compound & symmetry & system & method & remark & result & experimental value \\
\hline
BiCuS2 & C2/m & - & r2SCAN+D4 & - & magnetic moment per atom 0.00 Bohr magnetons per atom & - \\
Ti5Ga2 & P2_1/m & (21-3)-oriented surface & DFT (PBEsol) & - & work function φ 4.25 eV & - \\
Sc6Ni5 & Immm & (011)-oriented surface, NSP calculation & r2SCAN meta-GGA & - & E_surf 1.47 J/m2 & - \\
K4LiMg2GaAs4 & I-42m & - & HSE06 hybrid DFT & - & calculated direct band gap 1.93 eV & - \\
Li3BiZn2O6 & P3_112 & neutral O-site vacancy (V_O) & r2SCAN+rVV10 & - & change in total cell magnetization due to one vacancy 0.00 μB & - \\
Y3Zr2Sn2Ge & Cmcm & (110) surface & r2SCAN meta-GGA & - & work function φ 3.16 eV & - \\
Mg4TeSe3 & Pmn2_1 & - & HSE06 hybrid DFT & - & calculated direct band gap 2.61 eV; calculated band gap including spin-orbit coupling 2.52 eV & - \\
TiMoB3 & Cmcm & (151)-oriented surface & r2SCAN meta-GGA & - & E_surf 3.03 J/m2 & - \\
PtSn2Se2 & Pca2_1 & - & r2SCAN+rVV10 & - & magnetic moment per atom 0.00 Bohr magnetons per atom & - \\
FeSiO3 & P21/c & - & r2SCAN meta-GGA & - & volume 10.9 Å^3/atom & FeSiO3 (Pbca): volume 10.94 Å³/atom (297 K, diffraction) \\
Nb4P2N3 & P-3m1 & - & r2SCAN meta-GGA & - & bulk modulus K 249 GPa & - \\
Ge12Si5 & Fd-3m & (111) surface, slab: large & the study of adsorption in HSE06+D4 (starting from r2SCAN's structures) & - & E_ads(H) from HSE06+D4 -0.29 eV & - \\
WCoSi & Pnma & - & r2SCAN meta-GGA & - & ρ_calc 12.13 g/cm3; decomposition energy ΔEd (compound minus competing phases) 85 meV/atom; energy of cohesion 6.09 eV/atom; D(EF) 0.47 per eV per atom & - \\
ScB13C & Ima2 & - & r2SCAN meta-GGA & - & ρ_calc 2.88 g/cm3; decomposition energy ΔEd (compound minus competing phases) -50 meV/atom; energy of cohesion 6.43 eV/atom & - \\
Ti3W & Fm-3m & - & r2SCAN meta-GGA & - & magnetic moment per atom 0.54 Bohr magnetons per atom & - \\
Li2ZnSi2Te2Se4 & Fdd2 & - & the study of doping limits (r2SCAN, against HSE06's band edges) & - & p-type Fermi level limit above Ev 0.88 eV; n-type dopability limit below the conduction-band minimum (CBM) 1.27 eV; minimum of the electron and hole doping limits 0.88 eV & - \\
Mo26Sb & Im-3m & - & r2SCAN meta-GGA & - & bulk modulus K 264 GPa & - \\
CsYSc2Te4 & R-3m & - & r2SCAN meta-GGA & - & ρ_calc 5.33 g/cm3; decomposition energy ΔEd (compound minus competing phases) 43 meV/atom; energy of cohesion 4.20 eV/atom; D(EF) 0.36 per eV per atom & - \\
Ag16In16PSe15S15At & P1 & - & HSEsol & - & calculated bandgap 0.92 eV & - \\
Sm2Zr2O5SeS & I4mm & N on O's site & the study of a defect in DD-RSH-CAM (with r2SCAN's lattice and size correction) & 4f levels left out & donor level below the CBM (DD-RSH-CAM) 3.10 eV; DD-RSH-CAM acceptor transition level of the defect relative to the valence band maximum 0.46 eV; deepest defect level from the nearest band edge (DD-RSH-CAM) 0.46 eV & - \\
Ba8Ga3 & P-1 & (001)-oriented surface & DFT (PBEsol) & perhaps lowered by a distortion & E_surf 0.42 J/m2 & - \\
Ba2ScGaSe5 & Cmc2_1 & - & r2SCAN meta-GGA & - & bulk modulus K 40 GPa & - \\
Nb3O4N2 & P42/n & (100) surface & r2SCAN meta-GGA & - & ionization potential 5.03 eV & - \\
GeSi2 & P-6m2 & - & r2SCAN meta-GGA & - & magnetic moment per atom 0.00 Bohr magnetons per atom & - \\
CsCl-type TiFe & - & - & r2SCAN meta-GGA & - & heat of formation -0.23 eV/atom & formation enthalpy -45 kJ/mol (298 K, solution calorimetry in liquid Al) \\
HgGaO2 & P2/m & - & r2SCANh & - & calculated direct band gap 0.59 eV; calculated band gap including spin-orbit coupling 0.66 eV; ρ_calc 8.18 g/cm3; decomposition energy ΔEd (compound minus competing phases) 73 meV/atom & - \\
In2S3 & Cmc21 & - & r2SCAN+rVV10 & - & ρ_calc 4.54 g/cm3; decomposition energy ΔEd (compound minus competing phases) 20 meV/atom; energy of cohesion 3.66 eV/atom & In2S3 (I41/amd): density 4.63 g/cm³, cohesive energy 3.45 eV per atom (heats of formation) \\
Sb2SiO5 & P21 & - & r2SCAN meta-GGA & - & volume 18.2 Å^3/atom & - \\
Mg2HfGe5Se12 & P312 & - & r2SCAN meta-GGA & - & modulus of rigidity (G) 14 GPa; Young modulus 36 GPa & - \\
CsZr2N3 & I4/mmm & - & r2SCAN meta-GGA & - & ρ_calc 5.98 g/cm3; decomposition energy ΔEd (compound minus competing phases) 22 meV/atom; energy of cohesion 5.81 eV/atom & - \\
Gd2Th2UO10 & R-3m & (0001)-oriented surface, on: anion & r2SCAN meta-GGA & - & anion-site hydrogen adsorption energy ΔE_ads -0.97 eV & - \\
LaPd6Sn & Fm-3m & (111) surface & RPBE & - & DFT-RPBE adsorption energy Ead of molecularly adsorbed CO2 -0.90 eV & - \\